Calculations on Ge3HS5Cl in P1 with r²SCAN+D4 yield an energy of formation of -0.41 eV/atom.

Calculations on CaCrO5As in C2/c with r²SCAN+U yield a spin polarisation of a current along its best direction of 0.0 %, a largest altermagnetic splitting of 0.00 eV, a mean altermagnetic splitting of 0.000 eV and a lead of the best altermagnetic order over the best other of -2.0 meV per magnetic atom.

With r²SCANh, we obtain for InLiCs2H6 in P-3m1 a theoretical least direct gap of 2.91 eV, a density of 3.66 g/cm³ and an energy above competing phases of 35 meV/atom.

With r²SCAN+rVV10, we obtain for H6O10SrS2 in C2 a net moment of 0.00 μB/atom.

Calculations on RhLiSi2O6 in C2/c with DFT (r2SCAN) yield a volume of 10.4 Å³/atom.

Calculations on InNa5O4 in P-4m2 with hybrid DFT (HSE06) yield a theoretical band gap of 3.17 eV.

Calculations on rock salt strontium sulphide with DFT (r2SCAN) yield a theoretical band gap of 2.92 eV. When it is measured, the band gap is 4.3 eV (rock salt, indirect).

Calculations on Mg2CaAs2 in P-3m1 with DFT (r2SCAN) yield a volume of 23.3 Å³/atom. As measured, it has a volume of 23.26 Å³/atom (diffraction).

Calculations on MoFeO4Br in P4/nmm with r²SCAN+U yield an energy of formation of -1.62 eV/atom.

Calculations on K8Rb2O5 in I4/m with DFT (r2SCAN) yield a net moment of 0.00 μB/atom.

With derived from the RPA on formation and cohesion (on PBEsol's orbitals), we obtain for Al2CoY in Cmcm a heat of formation per weight by the RPA of 0.993 kJ/g.

Calculations on Ni5CoFeMn in Pmmm with DFT (r2SCAN) yield a volume of 11.0 Å³/atom.

Calculations on AlMg3La2 in R-3m with DFT (r2SCAN) yield a net moment of 0.00 μB/atom.

With the RPA on formation and cohesion (on PBEsol's orbitals), we obtain for Ti2Ba3O7 in Fmm2 (remark: from hcp Ti) a formation energy by the RPA of -3.27 eV per atom.

With hybrid DFT (HSE06), we obtain for antifluorite lithium selenide a theoretical band gap of 3.82 eV.

With PBE against the same mixture, we obtain for Ti3O5 (trititanium pentoxide) in C2/m (compare: mixture) an energy in PBE above the mixture of its competing phases of 5 meV per atom.

With r²SCAN+rVV10, we obtain for Be2CaP2 in P-3m1 an energy of formation of -0.87 eV/atom.

With DFT (PBE), we obtain for Li2MgAg in Fm-3m a volume of 17.4 Å³/atom.

Calculations on Ta5Sb4 in I4/m with DFT (PBE) yield a bulk modulus of 107 GPa.

With DFT (r2SCAN), we obtain for KSi2O4Cl in R-3m an energy of formation of -2.77 eV/atom.

Calculations on FeMgLa2O6 in P21/c (double counting: following, kelvin: 600) with PBEsol+DMFT at 600 K yield a magnetic ions' share of the states at the poorer edge of that gap of 41 %.

Calculations on SnSiO3 in R3m with DFT (PBE) yield a net moment of 0.00 μB/atom.

Calculations on VTa4O4 in Cmmm with DFT (PBE) yield a volume of 12.4 Å³/atom.

Calculations on MnK3SbCO3 in P21 with DFT (r2SCAN) yield a largest atomic moment of 4.28 μB, a magnetisation of 0.00 T and a lead of parallel spins over the best other order of -264 meV per magnetic atom.